Relaxed structures from a DFT study of H on O's site in La2O3 (Ia-3)

They can include metastable forms and reference structures, such as a clean host or a free molecule. Learned potentials proposed many of the starting structures, and made any amorphous part.

A periodic cell (HLa32O47, charge +1), relaxed in r2SCAN with forces of up to 0.24 eV/Å left:
80
Lattice="0 0 -11.3787 0 11.3787 0 11.3787 0 0" pbc="T T T"
La 8.514 2.504 -11.368
La 2.839 3.17 -11.376
La 5.685 5.684 -11.375
La 11.376 5.702 -11.359
La 8.523 8.2 -11.365
La 2.845 8.843 -11.36
La 5.688 11.368 -11.366
La 11.375 11.373 -11.373
O 4.088 1.453 -10.221
O 7.274 4.22 -10.215
O 1.581 7.15 -10.205
O 9.791 9.918 -10.223
O 10.213 1.575 -9.911
O 1.153 4.093 -9.909
O 6.84 7.265 -9.909
O 4.517 9.789 -9.908
O 7.147 1.152 -9.796
O 4.22 4.521 -9.795
O 9.913 6.843 -9.783
O 1.453 10.221 -9.78
La 5.691 2.847 -8.874
La 11.368 8.518 -8.868
La 2.515 5.684 -8.528
La 8.201 5.681 -8.525
La 3.168 11.368 -8.536
La 8.841 11.369 -8.547
La -0.001 2.831 -8.191
La 5.683 8.529 -8.2
O 9.917 4.507 -7.263
O 4.221 6.847 -7.264
O 7.143 10.215 -7.264
O 1.464 1.157 -7.206
O 4.527 1.601 -7.152
O 6.847 4.091 -7.146
O 1.153 7.275 -7.143
O 10.218 9.782 -7.145
O 9.794 1.427 -6.839
O 1.595 4.216 -6.838
O 7.271 7.145 -6.844
O 4.091 9.916 -6.848
La 11.338 11.29 -5.751
La 2.913 2.539 -5.746
La 8.526 3.157 -5.681
La 5.696 5.689 -5.683
La 11.373 5.688 -5.683
La 2.844 8.198 -5.683
La 8.507 8.845 -5.682
La 5.681 11.36 -5.685
O 7.247 1.452 -4.523
O 4.1 4.224 -4.537
O 9.782 7.143 -4.519
O 1.581 9.954 -4.518
H 1.136 1.635 -4.244
O 10.242 4.064 -4.214
O 4.523 7.271 -4.217
O 6.838 9.786 -4.222
O 4.167 1.175 -4.115
O 7.155 4.515 -4.095
O 1.452 6.859 -4.098
O 9.913 10.22 -4.115
La 5.679 2.842 -3.164
La 11.371 8.528 -3.163
La 8.193 -0.001 -2.842
La 3.164 5.695 -2.839
La 8.854 5.692 -2.841
La 2.554 11.321 -2.804
La 5.693 8.517 -2.506
La 11.324 2.887 -2.441
O 9.91 1.166 -1.579
O 1.438 4.528 -1.576
O 7.152 6.842 -1.585
O 4.218 10.214 -1.589
O 6.834 1.574 -1.457
O 4.51 4.103 -1.464
O 10.208 7.277 -1.455
O 1.174 9.783 -1.451
O 1.58 1.462 -1.233
O 9.803 4.212 -1.155
O 4.098 7.146 -1.156
O 7.272 9.912 -1.158

A periodic cell (HLa32O47, charge -1), relaxed in r2SCAN with forces of up to 0.16 eV/Å left:
80
Lattice="0 0 -11.3787 0 11.3787 0 11.3787 0 0" pbc="T T T"
La 8.516 2.51 -11.353
La 0.001 5.707 -11.347
O 4.089 1.475 -10.219
O 7.264 4.234 -10.215
O 1.588 7.168 -10.22
O 9.789 9.925 -10.219
O 10.209 1.581 -9.892
O 1.151 4.109 -9.897
O 4.221 4.579 -9.87
O 6.857 7.276 -9.931
O 4.529 9.795 -9.933
O 7.139 1.156 -9.791
O 9.915 6.866 -9.78
O 1.457 10.224 -9.781
La 0.011 8.523 -8.859
La 5.642 2.888 -8.828
La 2.55 5.674 -8.518
La 8.219 5.675 -8.537
La 3.193 11.369 -8.523
La 8.838 11.375 -8.536
La 0.013 2.834 -8.184
La 5.693 8.526 -8.22
O 9.927 4.518 -7.259
O 4.232 6.878 -7.284
O 7.157 10.184 -7.275
O 1.51 1.201 -7.229
O 4.646 1.439 -7.197
O 6.907 4.088 -7.155
O 10.199 9.759 -7.164
O 1.159 7.274 -7.141
O 7.284 7.134 -6.882
O 4.103 9.881 -6.853
O 9.804 1.426 -6.842
O 1.55 4.235 -6.845
La 3.022 2.711 -5.862
La 11.374 11.295 -5.771
La 8.541 3.152 -5.677
La 0.009 5.659 -5.657
La 5.693 5.673 -5.715
La 2.848 8.197 -5.688
La 8.525 8.823 -5.685
La 5.686 11.338 -5.672
O 1.604 9.945 -4.551
O 7.29 1.439 -4.52
O 4.163 4.24 -4.516
O 9.786 7.128 -4.511
O 10.183 4.087 -4.192
O 4.524 7.276 -4.227
O 6.868 9.759 -4.214
O 4.245 1.139 -4.123
O 7.155 4.512 -4.102
O 1.457 6.867 -4.09
O 9.898 10.153 -4.14
H 0.433 1.078 -3.801
La 5.685 2.825 -3.175
La 0.001 8.544 -3.171
La 2.521 0.041 -2.867
La 3.154 5.662 -2.857
La 8.242 11.377 -2.851
La 8.843 5.693 -2.841
La 11.355 2.907 -2.463
La 5.674 8.537 -2.523
O 7.149 6.872 -1.601
O 4.201 10.25 -1.607
O 9.879 1.167 -1.513
O 6.849 1.581 -1.461
O 4.541 4.104 -1.474
O 1.453 4.593 -1.515
O 10.213 7.293 -1.456
O 1.163 9.811 -1.467
O 1.582 1.495 -1.173
O 4.093 7.162 -1.166
O 7.27 9.928 -1.16
O 9.781 4.237 -1.137
La -0.001 0.018 -0.001
La 5.682 0.022 -0.003
La 2.84 3.193 -0.003
La 5.689 5.694 -0.022
La 8.531 8.22 -0.002
La 2.834 8.873 -0.013

A periodic cell (HLa32O47, atomic moments summing to 0.4 μB), relaxed in r2SCAN with forces of up to 0.14 eV/Å left:
80
Lattice="0 0 -11.3787 0 11.3787 0 11.3787 0 0" pbc="T T T"
La 8.519 2.499 -11.357
La 5.684 5.684 -11.377
La 11.372 5.682 -11.369
La 8.528 8.202 -11.371
La 2.843 8.841 -11.356
La 11.373 11.368 -11.366
O 4.077 1.451 -10.226
O 7.266 4.223 -10.208
O 1.576 7.147 -10.211
O 9.798 9.904 -10.215
O 10.222 1.573 -9.91
O 1.159 4.093 -9.918
O 6.843 7.262 -9.911
O 4.518 9.792 -9.909
O 7.133 1.155 -9.797
O 4.216 4.522 -9.801
O 9.915 6.84 -9.776
O 1.456 10.215 -9.775
La 5.688 2.848 -8.87
La 11.371 8.53 -8.845
La 2.515 5.689 -8.533
La 8.206 5.662 -8.515
La 3.151 11.367 -8.527
La 8.836 11.365 -8.545
La 11.372 2.832 -8.198
La 5.678 8.52 -8.205
O 9.926 4.508 -7.255
O 4.219 6.843 -7.261
O 7.124 10.203 -7.272
O 1.46 1.187 -7.19
O 4.531 1.582 -7.169
O 6.847 4.079 -7.138
O 1.163 7.28 -7.148
O 10.175 9.784 -7.14
O 9.769 1.439 -6.924
O 7.268 7.131 -6.853
O 4.088 9.91 -6.853
O 1.602 4.23 -6.85
La 2.936 2.562 -5.77
La -0.001 5.695 -5.683
La 5.708 5.678 -5.681
La 2.836 8.216 -5.685
La 8.509 8.835 -5.678
La 5.678 11.357 -5.683
La 11.28 11.35 -5.693
La 8.582 3.114 -5.633
O 7.196 1.456 -4.542
O 4.108 4.234 -4.539
O 9.785 7.136 -4.528
O 1.569 9.973 -4.495
H 1.258 1.65 -4.232
O 10.255 4.16 -4.201
O 4.529 7.28 -4.222
O 6.838 9.793 -4.227
O 4.165 1.169 -4.12
O 7.159 4.508 -4.083
O 1.467 6.867 -4.105
O 9.893 10.12 -4.098
La 5.675 2.833 -3.17
La 11.371 8.522 -3.158
La 8.25 0.037 -2.886
La 3.163 5.693 -2.843
La 8.855 5.696 -2.848
La 2.562 11.32 -2.798
La 11.267 2.845 -2.478
La 5.709 8.53 -2.513
O 1.44 4.536 -1.586
O 7.147 6.847 -1.58
O 4.228 10.208 -1.583
O 9.892 1.145 -1.492
O 6.841 1.588 -1.465
O 4.511 4.104 -1.464
O 10.212 7.267 -1.448
O 1.177 9.775 -1.441
O 1.564 1.455 -1.241
O 9.777 4.207 -1.16
O 4.099 7.148 -1.154
O 7.283 9.919 -1.156
La 2.826 3.167 -0.02
La 5.698 11.374 -0.003

A periodic cell (HLa32O47, atomic moments summing to 0.4 μB), relaxed in r2SCAN with forces of up to 0.14 eV/Å left:
80
Lattice="0 0 -11.3787 0 11.3787 0 11.3787 0 0" pbc="T T T"
La 0.015 5.706 -11.367
O 4.117 1.46 -10.238
O 7.303 4.224 -10.248
O 1.598 7.165 -10.22
O 9.812 9.925 -10.246
O 10.235 1.582 -9.94
O 1.175 4.1 -9.925
O 6.863 7.268 -9.94
O 4.543 9.8 -9.934
O 7.17 1.159 -9.824
O 4.249 4.529 -9.823
O 9.929 6.866 -9.796
O 1.474 10.234 -9.797
La 5.714 2.856 -8.889
La 0.021 8.521 -8.876
La 2.545 5.696 -8.552
La 8.861 11.375 -8.573
La 3.189 0.01 -8.546
La 8.241 5.681 -8.55
La 0.025 2.839 -8.222
La 5.709 8.532 -8.233
O 9.955 4.498 -7.279
O 4.255 6.862 -7.295
O 7.164 10.218 -7.292
O 1.477 1.161 -7.22
O 4.563 1.603 -7.172
O 6.883 4.106 -7.182
O 1.192 7.27 -7.153
O 10.218 9.768 -7.182
O 9.812 1.424 -6.87
O 1.643 4.214 -6.926
O 7.309 7.154 -6.888
O 4.119 9.926 -6.877
La 11.355 11.278 -5.798
La 2.902 2.597 -5.722
La 8.55 3.16 -5.707
La 5.735 5.702 -5.71
La 2.868 8.213 -5.705
La 8.538 8.834 -5.703
La 5.699 11.374 -5.707
La 0.083 5.622 -5.64
O 4.223 4.222 -4.612
O 7.276 1.449 -4.548
O 9.819 7.136 -4.53
O 1.604 9.971 -4.547
H 1.101 1.514 -4.257
O 4.544 7.271 -4.252
O 10.186 4.068 -4.225
O 6.858 9.778 -4.248
O 4.192 1.168 -4.13
O 7.181 4.526 -4.12
O 1.488 6.917 -4.107
O 9.927 10.206 -4.149
La 5.709 2.843 -3.2
La 0.014 8.536 -3.185
La 8.227 -0.001 -2.868
La 3.151 5.629 -2.913
La 8.871 5.695 -2.865
La 2.581 11.33 -2.819
La 0.029 2.953 -2.5
La 5.695 8.509 -2.538
O 9.938 1.161 -1.613
O 7.164 6.85 -1.61
O 4.239 10.214 -1.605
O 6.869 1.577 -1.485
O 4.539 4.095 -1.499
O 1.476 4.587 -1.506
O 10.227 7.29 -1.471
O 1.195 9.795 -1.471
O 1.609 1.478 -1.245
O 9.827 4.235 -1.175
O 4.109 7.144 -1.175
O 7.286 9.916 -1.182
La 0.015 0.011 -0.031
La 5.711 0.002 -0.018
La 8.557 2.513 -0.031
La 2.862 3.182 -0.018
La 5.698 5.689 -0.033
La 8.544 8.211 -0.017
La 2.863 8.844 -0.004

A periodic cell (HLa32O47, charge -1), relaxed in r2SCAN with forces of up to 0.29 eV/Å left:
80
Lattice="0 0 -11.3787 0 11.3787 0 11.3787 0 0" pbc="T T T"
La 11.374 0.002 -11.37
La 8.529 8.209 -11.362
La 2.836 8.846 -11.368
La 5.693 11.377 -11.366
La 8.512 2.502 -11.348
La 0.004 5.699 -11.343
O 4.08 1.463 -10.228
O 7.262 4.225 -10.209
O 1.598 7.146 -10.2
O 9.8 9.916 -10.219
O 10.21 1.574 -9.908
O 1.15 4.092 -9.904
O 4.213 4.553 -9.868
O 6.849 7.264 -9.92
O 4.515 9.789 -9.917
O 7.124 1.164 -9.783
O 9.92 6.848 -9.772
O 1.454 10.22 -9.803
La 5.636 2.889 -8.824
La 0.015 8.532 -8.835
La 2.546 5.637 -8.484
La 8.211 5.665 -8.521
La 3.16 11.359 -8.524
La 8.827 11.362 -8.544
La 0.002 2.827 -8.182
La 5.689 8.529 -8.209
O 9.916 4.508 -7.258
O 4.215 6.892 -7.281
O 7.134 10.202 -7.263
O 1.484 1.199 -7.213
O 4.576 1.483 -7.171
O 6.908 4.063 -7.136
O 1.152 7.257 -7.144
O 10.159 9.759 -7.146
O 9.789 1.413 -6.891
O 7.266 7.125 -6.875
O 1.518 4.222 -6.809
O 4.104 9.895 -6.84
La 2.981 2.626 -5.814
La 8.567 3.12 -5.655
La 5.665 5.646 -5.721
La 11.361 5.689 -5.682
La 2.837 8.212 -5.699
La 8.501 8.818 -5.674
La 5.677 11.344 -5.676
La 11.371 11.308 -5.745
O 7.247 1.441 -4.525
O 4.103 4.225 -4.486
O 9.78 7.135 -4.51
O 1.58 9.959 -4.493
H 1.09 1.634 -4.26
O 10.224 4.124 -4.202
O 4.508 7.28 -4.222
O 6.848 9.786 -4.208
O 4.203 1.16 -4.11
O 7.155 4.495 -4.092
O 1.449 6.866 -4.1
O 9.901 10.138 -4.108
La 5.682 2.834 -3.161
La 11.371 8.531 -3.151
La 8.245 0.013 -2.872
La 3.151 5.692 -2.842
La 8.836 5.693 -2.848
La 2.547 11.37 -2.832
La 11.315 2.867 -2.488
La 5.694 8.524 -2.526
O 1.44 4.557 -1.562
O 7.151 6.857 -1.583
O 4.214 10.234 -1.597
O 9.899 1.168 -1.527
O 6.843 1.578 -1.454
O 4.524 4.102 -1.467
O 10.21 7.276 -1.441
O 1.173 9.793 -1.45
O 1.564 1.477 -1.223
O 9.791 4.21 -1.155
O 4.098 7.156 -1.16
O 7.283 9.922 -1.159
La 2.832 3.18 -0.003
La 5.685 5.688 -0.01

A periodic cell (HLa64O95, charge +1), relaxed in r2SCAN:
160
Lattice="-11.3787 -11.3787 0 -11.3787 0 -11.3787 0 -11.3787 -11.3787" pbc="T T T"
O -12.972 -12.84 -21.594
O -15.907 -15.486 -21.299
O -18.53 -18.225 -21.179
La -14.556 -17.069 -19.909
La -13.913 -11.379 -19.926
La -17.071 -14.227 -19.589
La -11.377 -8.541 -19.576
O -18.53 -15.911 -18.654
O -15.606 -12.543 -18.652
O -9.903 -10.217 -18.588
O -18.214 -21.157 -18.539
O -15.915 -18.651 -18.53
O -12.538 -12.977 -18.534
O -21.154 -18.543 -18.226
O -15.483 -15.602 -18.225
O -12.954 -9.941 -18.22
La -11.418 -11.466 -17.152
La -14.229 -19.582 -17.066
La -22.747 -17.071 -17.067
La -17.061 -17.058 -17.066
La -11.386 -17.06 -17.07
La -19.915 -14.553 -17.071
La -14.245 -13.901 -17.059
La -8.444 -8.827 -17.145
O -15.506 -21.293 -15.905
O -18.652 -18.528 -15.925
O -12.967 -15.593 -15.902
O -9.793 -12.786 -15.907
O -15.488 -9.916 -15.909
O -12.544 -18.642 -15.605
O -18.229 -15.481 -15.604
O -15.91 -12.961 -15.603
H -10.231 -9.75 -15.626
O -12.506 -7.311 -15.597
O -15.612 -18.231 -15.473
O -21.295 -15.911 -15.485
O -9.918 -15.883 -15.484
O -12.833 -12.518 -15.502
O -7.214 -10.2 -15.504
La -17.077 -19.909 -14.549
La -11.384 -14.219 -14.55
La -19.585 -17.056 -14.228
La -13.897 -17.065 -14.218
La -14.557 -11.374 -14.226
La -8.808 -11.439 -14.182
La -3.176 -11.376 -14.223
La -13.895 -5.683 -14.226
La -11.381 -19.908 -13.898
La -17.07 -14.22 -13.891
La -5.675 -14.234 -13.899
La -11.428 -8.477 -13.819
O -12.85 -21.591 -12.962
O -9.92 -18.221 -12.964
O -15.608 -15.905 -12.959
O -18.533 -12.535 -12.961
O -7.148 -12.543 -12.972
O -12.837 -10.204 -12.965
O -9.93 -6.841 -12.957
O -12.532 -15.476 -12.843
O -21.603 -12.962 -12.838
O -10.194 -12.969 -12.842
O -15.909 -9.796 -12.843
O -4.54 -9.792 -12.842
O -6.858 -7.264 -12.847
O -12.54 -4.107 -12.843
O -9.794 -9.912 -12.627
O -12.968 -18.527 -12.536
O -18.66 -15.599 -12.54
O -7.265 -15.606 -12.543
O -15.483 -12.837 -12.539
O -4.106 -12.841 -12.539
O -12.953 -7.16 -12.533
La -11.386 -22.751 -11.384
La -8.539 -19.582 -11.386
La -11.383 -17.072 -11.377
La -14.221 -14.552 -11.38
La -19.915 -13.885 -11.382
La -8.526 -13.916 -11.364
La -17.073 -11.378 -11.381
La -11.375 -11.388 -11.379
La -5.684 -11.377 -11.373
La -14.236 -8.876 -11.366
La -2.849 -8.856 -11.38
La -8.53 -8.205 -11.387
La -11.375 -5.671 -11.365
La -5.692 -5.682 -11.375
La -14.224 -3.172 -11.38
O -9.793 -15.608 -10.218
O -12.954 -12.837 -10.228
O -18.655 -9.914 -10.216
O -7.286 -9.919 -10.234
O -15.479 -7.155 -10.223
O -4.114 -7.153 -10.218
O -9.796 -4.221 -10.219
O -10.223 -18.659 -9.909
O -15.908 -15.483 -9.913
O -18.232 -12.958 -9.911
O -6.847 -12.965 -9.919
O -12.528 -9.801 -9.924
O -1.168 -9.793 -9.908
O -10.219 -7.278 -9.924
O -12.842 -15.906 -9.791
O -9.914 -12.54 -9.804
O -15.601 -10.221 -9.797
O -4.233 -10.222 -9.795
O -7.162 -6.852 -9.799
O -12.844 -4.529 -9.795
O -9.922 -1.148 -9.782
La -11.379 -14.224 -8.863
La -17.058 -8.525 -8.88
La -5.697 -8.534 -8.864
La -11.376 -2.853 -8.878
La -8.86 -17.067 -8.541
La -19.582 -11.384 -8.543
La -13.887 -11.378 -8.532
La -8.208 -11.377 -8.535
La -8.867 -5.69 -8.531
La -3.17 -5.695 -8.535
La -11.382 -8.532 -8.203
La -5.687 -2.848 -8.203
O -15.605 -12.535 -7.268
O -9.919 -10.217 -7.278
O -1.456 -6.864 -7.269
O -12.847 -6.844 -7.27
O -7.157 -4.527 -7.271
O -10.221 -15.494 -7.155
O -12.541 -12.966 -7.154
O -6.854 -9.793 -7.157
O -4.527 -7.28 -7.152
O -10.218 -4.089 -7.151
O -7.276 -12.844 -6.854
O -4.101 -4.23 -6.852
O -7.274 -1.455 -6.852
O -12.969 -9.913 -6.848
O -9.8 -7.146 -6.849
La -14.221 -13.897 -5.69
La -11.379 -11.376 -5.69
La -5.701 -11.375 -5.693
La -8.54 -8.861 -5.69
La -2.846 -8.214 -5.687
La -5.688 -5.689 -5.692
La -8.527 -3.168 -5.692
La -5.683 -0.014 -5.686
O -9.796 -12.842 -4.531
O -7.273 -7.147 -4.533
O -1.584 -4.24 -4.532
O -10.224 -9.792 -4.228
O -6.849 -4.099 -4.229
O -4.535 -1.583 -4.228
O -12.845 -12.54 -4.105
O -7.156 -10.215 -4.107
O -4.215 -6.849 -4.11
La -11.377 -14.219 -3.175
La -5.694 -8.531 -3.176
La -8.868 -11.374 -2.845
La -8.209 -5.689 -2.849
O -4.218 -4.534 -1.594
O -6.851 -7.271 -1.467
O -9.802 -9.913 -1.16
La -5.688 -5.693 -0.007

A periodic cell (HLa64O95, atomic moments summing to 0.4 μB), relaxed in r2SCAN:
160
Lattice="-11.3787 -11.3787 0 -11.3787 0 -11.3787 0 -11.3787 -11.3787" pbc="T T T"
O -12.958 -12.85 -21.596
O -15.905 -15.49 -21.293
O -18.528 -18.229 -21.172
La -14.551 -17.073 -19.905
La -13.917 -11.388 -19.927
La -17.069 -14.231 -19.585
La -11.376 -8.544 -19.581
O -15.617 -12.553 -18.652
O -18.527 -15.916 -18.648
O -9.907 -10.192 -18.569
O -18.207 -21.174 -18.536
O -15.916 -18.661 -18.522
O -12.562 -12.958 -18.514
O -12.976 -9.93 -18.31
O -21.148 -18.528 -18.224
O -15.486 -15.619 -18.228
La -14.228 -19.589 -17.058
La -17.06 -17.06 -17.059
La -11.379 -17.076 -17.055
La -19.904 -14.549 -17.065
La -14.239 -13.92 -17.055
La -11.474 -11.39 -17.059
La -8.44 -8.82 -17.143
O -15.502 -21.299 -15.902
O -18.645 -18.524 -15.916
O -12.965 -15.636 -15.9
O -9.803 -12.784 -15.877
O -15.548 -9.914 -15.927
O -12.541 -18.662 -15.596
O -18.217 -15.478 -15.599
O -15.907 -12.958 -15.606
H -10.104 -9.723 -15.609
O -12.487 -7.195 -15.578
O -15.609 -18.236 -15.469
O -21.284 -15.894 -15.48
O -9.908 -15.9 -15.483
O -12.855 -12.639 -15.477
O -7.188 -10.208 -15.495
La -17.076 -19.912 -14.545
La -11.378 -14.237 -14.535
La -14.5 -11.334 -14.266
La -19.587 -17.06 -14.218
La -13.897 -17.076 -14.21
La -8.814 -11.433 -14.18
La -3.175 -11.378 -14.217
La -13.89 -5.671 -14.229
La -11.381 -19.916 -13.889
La -17.051 -14.208 -13.888
La -5.678 -14.237 -13.888
La -11.481 -8.537 -13.865
O -12.848 -21.601 -12.961
O -9.917 -18.226 -12.962
O -15.604 -15.908 -12.954
O -18.528 -12.536 -12.956
O -7.148 -12.545 -12.965
O -9.927 -6.841 -12.961
O -12.853 -10.232 -12.857
O -12.537 -15.49 -12.83
O -21.595 -12.964 -12.834
O -10.195 -12.976 -12.822
O -15.903 -9.788 -12.843
O -4.539 -9.795 -12.841
O -6.857 -7.272 -12.842
O -12.534 -4.102 -12.835
O -9.809 -9.921 -12.618
O -12.965 -18.537 -12.529
O -18.654 -15.601 -12.531
O -7.266 -15.608 -12.534
O -15.467 -12.837 -12.534
O -4.102 -12.841 -12.53
O -12.967 -7.169 -12.542
La -8.536 -19.586 -11.377
La -11.384 -17.077 -11.371
La -14.223 -14.552 -11.372
La -19.91 -13.892 -11.374
La -8.526 -13.916 -11.356
La -17.055 -11.385 -11.387
La -11.371 -11.388 -11.357
La -5.686 -11.378 -11.37
La -0.005 -11.38 -11.376
La -14.23 -8.881 -11.352
La -2.849 -8.862 -11.376
La -8.546 -8.208 -11.397
La -17.061 -5.697 -11.38
La -11.371 -5.685 -11.376
La -5.692 -5.688 -11.37
La -14.219 -3.177 -11.37
O -9.794 -15.613 -10.218
O -12.953 -12.847 -10.207
O -18.657 -9.922 -10.21
O -7.29 -9.921 -10.237
O -15.485 -7.155 -10.207
O -4.109 -7.156 -10.211
O -9.797 -4.223 -10.21
O -10.216 -18.657 -9.911
O -15.91 -15.491 -9.905
O -18.232 -12.962 -9.904
O -6.841 -12.966 -9.917
O -12.529 -9.807 -9.884
O -1.16 -9.793 -9.93
O -10.223 -7.282 -9.92
O -12.839 -15.918 -9.781
O -9.907 -12.553 -9.783
O -15.603 -10.227 -9.785
O -4.24 -10.22 -9.799
O -7.161 -6.854 -9.797
O -12.839 -4.531 -9.784
O -9.919 -1.152 -9.779
La -11.378 -14.231 -8.855
La -17.062 -8.535 -8.873
La -5.692 -8.532 -8.853
La -11.379 -2.844 -8.849
La -8.857 -17.066 -8.537
La -19.592 -11.388 -8.525
La -13.891 -11.387 -8.52
La -8.205 -11.38 -8.534
La -8.864 -5.692 -8.531
La -3.167 -5.711 -8.514
La -11.379 -8.537 -8.193
La -5.687 -2.855 -8.199
O -15.609 -12.542 -7.26
O -9.918 -10.224 -7.272
O -12.845 -6.852 -7.261
O -1.442 -6.865 -7.258
O -7.156 -4.531 -7.263
O -10.203 -15.477 -7.155
O -6.861 -9.797 -7.159
O -12.538 -12.969 -7.144
O -4.52 -7.293 -7.14
O -10.219 -4.104 -7.142
O -7.282 -12.849 -6.859
O -12.969 -9.919 -6.835
O -9.793 -7.152 -6.847
O -4.099 -4.234 -6.842
O -7.273 -1.464 -6.843
La -11.368 -17.052 -5.688
La -14.221 -13.894 -5.683
La -11.377 -11.378 -5.683
La -5.7 -11.385 -5.687
La -8.535 -8.866 -5.687
La -5.674 -5.708 -5.686
La -8.538 -3.166 -5.682
La -5.688 -0.018 -5.677
La -2.782 -8.258 -5.63
O -9.793 -12.839 -4.526
O -7.274 -7.15 -4.529
O -1.577 -4.206 -4.529
O -10.223 -9.793 -4.223
O -6.846 -4.1 -4.223
O -4.534 -1.586 -4.218
O -12.842 -12.532 -4.096
O -7.171 -10.221 -4.105
O -4.206 -6.857 -4.092
La -11.372 -14.216 -3.169
La -5.69 -8.538 -3.176
La -8.864 -11.377 -2.841
La -8.201 -5.691 -2.844
O -4.222 -4.527 -1.581
O -6.853 -7.273 -1.458
O -9.798 -9.917 -1.155

A periodic cell (HLa32O47, charge +1), relaxed in HSE06:
80
Lattice="0 0 -11.3787 0 11.3787 0 11.3787 0 0" pbc="T T T"
La 8.512 2.5 -11.36
La 5.684 5.683 -11.375
La 11.376 5.701 -11.35
La 8.525 8.197 -11.374
La 2.845 8.842 -11.356
La 5.69 11.368 -11.367
La 11.37 11.368 -11.376
O 4.092 1.453 -10.219
O 7.267 4.219 -10.212
O 1.577 7.15 -10.202
O 9.795 9.914 -10.218
O 10.216 1.571 -9.908
O 1.157 4.093 -9.907
O 6.845 7.262 -9.912
O 4.517 9.79 -9.908
O 7.145 1.155 -9.796
O 4.218 4.52 -9.797
O 9.911 6.85 -9.786
O 1.454 10.223 -9.785
La 5.689 2.851 -8.875
La 11.375 8.518 -8.869
La 2.51 5.685 -8.528
La 8.199 5.681 -8.527
La 3.175 11.365 -8.535
La 8.843 11.37 -8.548
La 11.375 2.837 -8.184
La 5.681 8.522 -8.201
O 9.915 4.509 -7.257
O 4.218 6.847 -7.261
O 7.143 10.208 -7.262
O 1.468 1.161 -7.2
O 4.532 1.595 -7.157
O 6.845 4.098 -7.145
O 1.154 7.271 -7.142
O 10.209 9.778 -7.149
O 4.1 9.914 -6.85
O 9.795 1.428 -6.844
O 1.595 4.215 -6.843
O 7.266 7.144 -6.845
La 2.932 2.548 -5.764
La 11.328 11.281 -5.768
La 8.527 3.161 -5.681
La 0 5.683 -5.682
La 5.692 5.693 -5.682
La 2.844 8.198 -5.685
La 8.504 8.843 -5.679
La 5.684 11.359 -5.685
O 7.242 1.453 -4.52
O 4.108 4.224 -4.54
O 9.787 7.139 -4.518
O 1.574 9.963 -4.516
H 1.143 1.619 -4.244
O 10.239 4.071 -4.209
O 4.52 7.269 -4.217
O 6.841 9.79 -4.222
O 4.158 1.177 -4.122
O 7.155 4.517 -4.1
O 1.455 6.865 -4.099
O 9.913 10.218 -4.124
La 5.678 2.844 -3.169
La 11.368 8.529 -3.165
La 3.17 5.69 -2.841
La 8.852 5.694 -2.84
La 2.56 11.312 -2.793
La 8.192 11.377 -2.841
La 5.691 8.517 -2.506
La 11.316 2.904 -2.425
O 9.906 1.175 -1.573
O 1.439 4.534 -1.565
O 7.149 6.843 -1.584
O 4.217 10.209 -1.58
O 6.836 1.574 -1.457
O 4.512 4.105 -1.464
O 10.211 7.267 -1.457
O 1.177 9.782 -1.45
O 1.573 1.462 -1.241
O 4.101 7.146 -1.158
O 7.265 9.911 -1.162
O 9.798 4.218 -1.147
La 2.843 3.174 0

A periodic cell (HLa32O47, charge -1), relaxed in HSE06 with forces of up to 0.21 eV/Å left:
80
Lattice="0 0 -11.3787 0 11.3787 0 11.3787 0 0" pbc="T T T"
La 8.519 2.503 -11.36
La 0.004 5.715 -11.361
O 4.103 1.481 -10.22
O 7.261 4.234 -10.209
O 1.58 7.178 -10.22
O 9.792 9.92 -10.217
O 10.217 1.581 -9.896
O 1.155 4.123 -9.901
O 4.222 4.57 -9.851
O 6.857 7.273 -9.928
O 4.531 9.799 -9.932
O 7.15 1.157 -9.8
O 9.915 6.868 -9.784
O 1.461 10.221 -9.794
La 0.01 8.533 -8.867
La 5.657 2.875 -8.846
La 8.857 -0.001 -8.543
La 2.536 5.692 -8.53
La 8.215 5.679 -8.534
La 3.199 11.374 -8.527
La 0.017 2.838 -8.187
La 5.698 8.533 -8.213
O 1.504 1.2 -7.25
O 9.931 4.518 -7.253
O 4.233 6.873 -7.283
O 7.174 10.184 -7.279
O 4.647 1.442 -7.211
O 6.897 4.096 -7.156
O 1.166 7.272 -7.146
O 10.236 9.801 -7.149
O 1.578 4.238 -6.867
O 7.277 7.135 -6.88
O 4.111 9.88 -6.861
O 9.806 1.44 -6.85
La 3.008 2.72 -5.865
La 8.541 3.164 -5.674
La 0.026 5.649 -5.651
La 5.699 5.683 -5.71
La 2.856 8.194 -5.691
La 8.535 8.84 -5.691
La 5.686 11.348 -5.679
La 11.369 11.346 -5.722
O 1.607 9.952 -4.562
O 7.296 1.445 -4.516
O 4.168 4.236 -4.532
O 9.798 7.123 -4.52
O 10.173 4.097 -4.186
O 4.528 7.266 -4.228
O 6.866 9.758 -4.218
O 4.266 1.13 -4.118
O 7.157 4.519 -4.109
O 1.466 6.875 -4.095
O 9.876 10.131 -4.139
H 0.27 0.899 -3.644
La 5.685 2.825 -3.181
La 0 8.552 -3.181
La 2.5 0.053 -2.873
La 3.158 5.655 -2.861
La 8.854 5.699 -2.844
La 8.237 11.377 -2.849
La 11.361 2.883 -2.481
La 5.675 8.54 -2.517
O 7.148 6.87 -1.596
O 4.194 10.25 -1.607
O 9.855 1.163 -1.493
O 6.841 1.581 -1.461
O 4.537 4.11 -1.473
O 1.454 4.583 -1.514
O 10.212 7.296 -1.462
O 1.162 9.805 -1.468
O 1.576 1.496 -1.159
O 4.1 7.162 -1.168
O 7.264 9.925 -1.161
O 9.8 4.234 -1.15
La 5.684 0.017 -0.008
La 11.372 0.011 -0.014
La 2.841 3.2 -0.002
La 5.687 5.695 -0.015
La 8.529 8.213 -0.003
La 2.837 8.883 -0.02
